First-principles data

According to HSE06@PBE, ordered In$_{0.75}$Ga$_{0.25}$Se$_{0.75}$S$_{0.25}$ (P3m1) (-1.6% (0001) biaxial strain) has a theoretical direct gap E$_{g}$,dir of 1.392 eV.

At the PBE+D3(BJ) level, dolomite-type Mg$_{0.5}$Cd$_{0.5}$CO$_{3}$ (R-3) shows an effective mass of electrons of 0.90 m_0.

At the B3LYP level, S1 Sb2 Se1 Te1 (R3m) (remark: doubtful: the step to a band edge, which was taken from another method's bands, may not hold here) shows a theoretical band gap of 1.05 eV.

At the DFT-HSE06 level, wurtzite AlN (P63mc) (+1.6% biaxial strain in the (10-10) plane) shows a theoretical band gap of 5.40 eV. In experiments on unstrained AlN (P63mc), the band gap is 6.0 eV (direct).

At the DFT-r2SCAN level, ordered Mo$_{0.5}$W$_{0.5}$O$_{3}$ (P4/mmm) shows a bulk modulus K of 243 GPa.

At the HSE06@PBE level, Ge1 N4 Si2 (P2$_{1}$/m) (-0.8% (001) biaxial strain) shows a theoretical band gap of 5.09 eV.

According to HSE06@PBE, ordered Si$_{0.5}$Ge$_{0.5}$ (R-3m) has a theoretical direct gap E$_{g}$,dir of 0.980 eV.

According to PET-OMAD-S+D3(BJ) (machine-learned potential), ordered Ga$_{0.5}$Al$_{0.5}$Sb (R3m) (-3% (0001) biaxial strain) has an elastic strain energy of 18.87 meV per atom and a half-trace of the in-plane stress tensor (compression negative) of -3.707 GPa.

According to DFT-PBEsol, the barium lead ruthenium oxide BaPbRu$_{2}$O$_{6}$ (P4$_{2}$/mcm) has a mean atomic volume of 12.4 Å3/atom.

At the GLLB-SC level, a 2D slab of molybdic oxide (ε$_{biax}$ = +1% in plane) shows a theoretical direct gap E$_{g}$,dir of 4.530 eV.

At the DFT (LDA) level, the tantalum titanium silicide TaTi$_{3}$Si$_{4}$ (Pmmm) (under uniaxial strain of +0.8% in the [100] direction) shows a mean atomic volume of 14.2 Å3/atom.

According to GFN1-xTB (tight binding), hcp copper (+1.6% (0001) biaxial strain) has a mean atomic volume of 14.2 Å3/atom. In the lab, unstrained Cu (Fm-3m) shows a volume of 11.81 Å³/atom (diffraction).